First-principles data

Ge2O3 [R-3, #148] / LDA / electron band mass 1.28 m_e
Ge2HfO8Zr [I-4m2, #119], +3% equibiaxial strain in (100), other strain components zero / r²SCAN / elastic strain energy 34.04 meV atom⁻¹ / mean in-plane stress σ∥ (positive = tensile) 14.42 GPa
CuRh2Zr [P4/mmm, #123] / PBEsol / N(E) within ~0.2 eV of EF 0.859 states/eV per atom / mean Fermi velocity ⟨vF⟩ 2.988 10⁵ m/s / Hill-averaged shear modulus GH 90.49 GPa / VRH-averaged elastic modulus E 237.0 GPa / elastic tensor component C11 293.4 GPa / elastic tensor component C12 150.7 GPa
BrCaI5In2Pb [P1, #1] / DD-r²SCANH / theoretical band gap 3.93 eV
In3Sn [Pm-3m, #221] / PBEsol / bulk modulus 46 GPa
Al3NbRh2 [P4/mmm, #123] / PBEsol / N(E) within ~0.4 eV of EF 0.380 states/eV per atom / highest Γ-point phonon frequency of the simulation cell 399.1 1/cm
CN [Pnnm, #58], ε_biax = -3% in the (010) plane / PBEsol / elastic strain energy 37.50 meV atom⁻¹ / mean in-plane stress σ∥ (positive = tensile) -33.44 GPa
As2Lu3S [P-3m1, #164] / revTPSS (remark: doubtful: the cell may not be fully relaxed) / volume per atom 19.3 Å^3/atom
Be2STe3Zn2 [Pm, #6] / PBEsol (remark: doubtful) / mean clamped-ion dielectric constant 7.699 / directionally averaged long-wavelength refractive index 2.775
PdV [P4/mmm, #123] / HSE12s / theoretical band gap 0.00 eV
Li4PRb2Sb [Pmm2, #25] / HISS+SOC / lowest ω_opt(Γ) (< 0 if imaginary) 38.37 1/cm
Cs3H2F [P-3m1] / PBEsol / E_form -1.03 eV/atom
AlNbPd2 [P4/mmm, #123] / r²SCAN+rVV10 / theoretical band gap 0.00 eV
InMg2Rh3 [Cmmm, #65], -2.25% strain applied along the [100] axis / LDA / N(E) within ~0.2 eV of EF 0.406 states/eV per atom / elastic strain energy 4.997 meV atom⁻¹ / uniaxial stress (tension positive) -4.751 GPa
fluorite-type cobalt disilicide, ε_biax = +2% in the (111) plane / r²SCAN / volume per atom 12.8 Å^3/atom; vs measured: unstrained CoSi2 (Fm-3m): volume 12.87 Å³/atom (diffraction)
BP (boron monophosphide) [P4_2/mnm, #136] / HSE06 / theoretical band gap 1.05 eV; vs measured: BP (F-43m): band gap 2.0 eV (300 K)
MoSi4TiW2 [Pm, #6] / HSE06 / N(E) within ~0.2 eV of EF 0.329 states/eV per atom
Ga5In3S3Se5 [P3m1, #156], ε_biax = +0.75% in the (0001) plane / r²SCAN+D3(BJ) / elastic strain energy 0.992 meV atom⁻¹ / mean in-plane stress σ∥ (positive = tensile) 0.832 GPa
As2GdLi3 [P-3m1, #164] / HSE06 / lowest ω_opt(Γ) (< 0 if imaginary) 109.3 1/cm
GaMoTi2 [Fm-3m, #225] / LDA / N(E) within ~0.2 eV of EF 0.628 states/eV per atom / mean Fermi velocity ⟨vF⟩ 3.629 10⁵ m/s
Ag2BaLaZn2 [P-3m1, #164] / r²SCAN+SOC / volume per atom 26.3 Å^3/atom
Be2Mg2Se3Te [R3m, #160], -2% strain applied along the [1-100] axis / DD-RSH-CAM / theoretical band gap 2.46 eV
CdHg3MgS5 [R3m, #160], ε_biax = -3% in the (10-10) plane / LDA / theoretical band gap 0.00 eV
AlAs3Ga3P [Pmm2, #25] / HSE06 / theoretical Eg (direct) 1.830 eV
GeNbPd [P6_3mc, #186] / LDA / N(E) within ~0.2 eV of EF 0.716 states/eV per atom
HfZr2 [P6/mmm, #191] / r²SCAN / lowest ω_opt(Γ) (< 0 if imaginary) 105.8 1/cm / phonon-limited in-plane resistivity ρab at 300 K 35.72 μΩ·cm / phonon resistivity ρph parallel to c at T = 300 K 29.32 μΩ·cm / electron-phonon coupling constant λ 0.425 / electron mean free path at 300 K 5.036 nm
CsRb4I2Cl3 [Immm] / r²SCAN / volume per atom 43.4 Å^3/atom
CSi4Sn [Imm2, #44], under 4 GPa pressure / OFR2 / volume per atom 17.7 Å^3/atom
GaCl2Br [C2/m], at 6 GPa / r²SCAN+D3(BJ) / length of lattice vector a 11.01 Å / unit-cell parameter b 6.318 Å / c-axis length 6.563 Å / density ρ 3.892 g/cm^3 / shortest center-to-vertex distance in the Br coordination polyhedron 2.246 Å / longest Br–neighbour distance in the first coordination sphere 2.246 Å
CoSiO3 (cobalt(II) metasilicate) [Pmma, #51] / rVV10 (remark: doubtful: the cell isn't fully relaxed) / volume per atom 12.1 Å^3/atom; vs measured: CoSiO3 (Pbca): volume 10.62 Å³/atom (diffraction)
InGa5As6 [P31m], +3% uniaxial strain along [11-20], other dimensions held / HSE06 / theoretical Eg (direct) 0.716 eV / elastic strain energy 8.410 meV atom⁻¹ / uniaxial stress (tension positive) 3.688 GPa
AgMgInS3 [Cm] / r²SCAN / average distance from the Mg site to its 4 nearest neighbors 2.448 Å